With SevenNet-0 (machine-learned potential), we obtain for EuNb2O6 (space group P4/mmm, tetragonal) a C44 of 15.89 GPa and a Poisson's ratio (Hill) of 0.368. As measured, unstrained HfN (Fm-3m) has a C44 of 150 GPa (295 K, neutron scattering) and a Debye temperature of 421 K (calorimetric). As measured, unstrained HfN (cubic, Fm-3m) has a Poisson's ratio of 0.25. With PW91, we obtain for rock-salt HfN (space group Fm-3m) (on the lattice of ScN) a C44 of 119.2 GPa, a Poisson's ratio (Hill) of 0.263, a longitudinal wave speed c_L in a polycrystal of 6.057 km s⁻¹, a polycrystalline transverse sound velocity of 3.433 km s⁻¹ and a θ_D from the mean sound velocity of 503.5 K.